titanite-type CaGe2O5 (C2/c, no. 15), (001) biaxial strain, ε_∥ = +2%, ε_⊥ = 0 | DFT (r2SCAN) | total (electronic + ionic) dielectric constant: 12.1 [measured: unstrained CaGe2O5 (phase not stated): static permittivity = 10.9 (ceramic, at 10 GHz)]
CsCl-type CoGa | DFT-PBEsol | atomic volume: 11.5 Å3/atom [measured: volume = 11.98 Å³/atom (diffraction)]